Computed values

HfZrMoRh (space group F-43m) | HSE | lowest optical phonon at the zone centre (negative if imaginary) 153.5 cm⁻¹
KRbBr2F2 (space group I4mm) | GGA-PBEsol | volume 24.9 Å³ per atom
Fr5CuO2S (space group P4/mmm) | r²SCAN | formation energy -1.07 eV per atom
Ba3MoO6 (space group C2/m) | r²SCAN | mean electron effective mass 0.88 electron masses
Hf4Ru (space group I4/m), P = 6 GPa | r²SCAN | lattice constant a 7.695 Å | lattice constant c 3.233 Å | density 14.14 g/cm³ | mean distance to the nearest neighbour 2.762 Å | mean distance from the Ru site to its 8 nearest neighbours 2.762 Å
Z-phase TaCrN (space group P4/nmm) | DFT-LDA | formation energy -1.04 eV per atom
CaCuAl (space group P-6m2) | GGA-PBEsol | density of states within about 0.2 eV of the Fermi level 0.634 states/eV per atom | mean Fermi velocity 6.165 10⁵ m/s | shear modulus (Hill average) 22.20 GPa | Young's modulus (Hill average) 58.22 GPa | Drude plasma energy (mean over directions) 6.181 eV | Drude plasma energy (in the basal plane) 6.354 eV
ScTiAuGa (space group P4mm) | DFT-LDA | volume 16.5 Å³ per atom
HfZr2Se6 (space group R-3) | revTPSS (remark: doubtful: it includes the strain energy of another functional's geometry) | formation energy -1.40 eV per atom
In3Ge2Bi2 (space group C2/m) | GGA-PBEsol | density of states within about 0.2 eV of the Fermi level 0.397 states/eV per atom | shear modulus (Hill average) 7.98 GPa | Young's modulus (Hill average) 22.43 GPa | Poisson's ratio (Hill average) 0.405 | longitudinal speed of sound in a polycrystal 2.506 km/s | transverse speed of sound in a polycrystal 1.001 km/s
MgZn2O3 (space group I-4m2) | M06-SX | calculated smallest direct gap 3.456 eV [experimental value: MgZn2O3 (alloy, P63mc): band gap = 3.99 eV (film, optical transmission)]
Cu2ZnZrSe4 (space group I-42m) | MACE-MPA-0 (machine-learned potential) (remark: without LO-TO splitting) | highest zone-center phonon frequency 239 cm⁻¹
InGa3BP5 (space group R3m) | r²SCAN | hole mass (harmonic mean over directions) 0.278 m_e
h-BN (space group P6_3/mmc), uniaxial strain ε = -1.5% along [1-100] | GFN1-xTB (tight binding) | lowest optical phonon at the zone centre (negative if imaginary) 10.77 cm⁻¹
LiNi2AsP (space group Cmcm) | HSE | calculated band gap 0.00 eV
ScZn2Al3 (space group P6/mmm) | AM05 (remark: doubtful: it includes the strain energy of another functional's geometry) | formation energy -0.11 eV per atom
MoW3O12 (space group P4) | HSE | highest zone-centre vibration of the computed cell 1103 cm⁻¹
PtAl3 (space group R-3m) | r²SCAN | density of states within about 0.2 eV of the Fermi level 0.258 states/eV per atom | mean Fermi velocity 7.734 10⁵ m/s
MgCuO2 (space group Cmme), -3% uniaxial strain along [010] | GGA-PBEsol | calculated band gap 0.00 eV
MoW3N8 (space group P-6m2) | GGA-PBEsol | static dielectric constant 14.0
AuAg4Sn (space group C2/m) | MACE-MPA-0 (machine-learned potential) (remark: without LO-TO splitting) | highest zone-center phonon frequency 128 cm⁻¹
HfCu2Zn (space group P4/mmm) | PET-MAD-S 1.6 (machine-learned potential) | formation energy -0.03 eV per atom
CaLi2As2 (space group P-3m1) | WC | density of states within about 0.2 eV of the Fermi level 0.591 states/eV per atom
GaTaO4 (space group Cmmm) | GGA-PBEsol (remark: without LO-TO splitting) | highest zone-center phonon frequency 819 cm⁻¹
YAgSe2 (space group P-42_1m) | TASK | mean electron effective mass 0.40 electron masses
B3 ZnO, -0.8% biaxial strain parallel to (110) | MACE-MPA-0 (machine-learned potential) | energy relative to the unstrained cell 1.033 meV/atom | mean in-plane stress, positive in tension -1.668 GPa
rock salt ScS | DFT-LDA | density of states within about 0.2 eV of the Fermi level 0.480 states/eV per atom | mean Fermi velocity 7.841 10⁵ m/s
Cu (space group R-3m) | r2SCAN+rVV10 | resistivity times mean free path, ρλ (in the basal plane) 6.671 10⁻¹⁶ Ω m² | resistivity times mean free path, ρλ (along c) 7.036 10⁻¹⁶ Ω m² | energy relative to the fcc structure 4.08 meV/atom
LiAu2ZnAl (space group P3m1) | PBEsol+D3(BJ) | volume 16.1 Å³ per atom
Nb2MoZn (space group P4/mmm), -0.75% uniaxial strain along [110] | HSE (remark: without LO-TO splitting) | highest zone-center phonon frequency 259 cm⁻¹
CaZr2TeO8 (space group Cmmm), (001) plane strained biaxially by +3%, remaining dimensions unchanged | HSE | calculated band gap 3.56 eV
HfSn2Se6 (space group C2/m) | DFT-LDA | density of states within about 0.2 eV of the Fermi level 0.131 states/eV per atom